Simulation summary

the orthorhombic Hf3SnC (130) surface (space group Cmcm) was studied in r²SCAN, where its γ_surf equals 1.7 J m⁻².
monoclinic Bi5Ru2O12 (space group C2/m) was studied in r²SCAN, where its total magnetic moment per atom equals 0.0 μB per atom.
monoclinic Bi11SnF36 (space group C2) was studied in r²SCAN0 (remark: the magnetic order is undecided), where its largest atom-resolved magnetic moment equals 0.17 Bohr magnetons and its magnetization equals 0.02 T.
Within strained cells' stresses (r²SCAN+rVV10), orthorhombic GeSeS (space group I212121) (temperature: 300, carriers: holes, doping: 19) is found to have a longitudinal elastic constant supplied to AMSET of 46 GPa.
triclinic Sr6Nb2O11 (space group P1) was studied in r²SCAN, where its density ρ equals 5.03 g cm⁻³, its ΔE vs. competing phases equals -7 meV per atom and its cohesive energy (E_coh) equals 6.03 eV/atom.
Within HSE, rhombohedral Mg3MoO6 (space group R3) is found to have a Nv*K* (electrons, HSE06) of 3.1, a minimum eigenvalue of the electron effective mass tensor at the HSE06 level of 2.22 m_0, a me* (HSE06, heaviest direction) of 7.73 m_0, a smallest HSE06-calculated vertical energy difference between the electron band and the next band near the CB edge of 0.19 eV, an assured electron Fermi-surface complexity factor Nv*K* at the HSE06 level of 3.1 and an assured electron DOS mass mde calculated with the HSE06 hybrid functional of 6.22 m_0.
In the lab, BeAl2O4 (Pnma) shows a volume of 8.14 Å³/atom (diffraction). olivine-type beryllium aluminum oxide was studied in r²SCAN, where its V/N equals 8 Å^3/atom.
monoclinic Ti6CSe2 (space group C2/m) was studied in r²SCAN, with faces that a learned potential relaxed and DFT didn't, where its E_f (5 nm NP, from slabs relaxed by MLIP, not DFT) equals -0.648 eV/atom.
Within r²SCAN, orthorhombic GdMg2Cu (space group Cmcm) is found to have a shear elastic modulus of 27 GPa and a Young's modulus (Y) of 70 GPa.
Within vdW-DF3-opt2, tetragonal BiOS (space group I4/mmm) is found to have a density ρ of 7.53 g cm⁻³ and a ΔE vs. competing phases of 39 meV per atom.
Within HSE06+D3, rhombohedral MgC2S2O6F6 (magnesium trifluoromethanesulfonate) (space group R-3) is found to have a calculated Eg^dir of 8.94 eV, a density ρ of 2.36 g cm⁻³ and a ΔE vs. competing phases of 139 meV per atom.
Within GGA-PBEsol, hexagonal MoRu3 (space group P63/mmc) is found to have a density ρ of 12.03 g cm⁻³, a ΔE vs. competing phases of -23 meV per atom and a density of states at the Fermi level of 0.98 per eV per atom.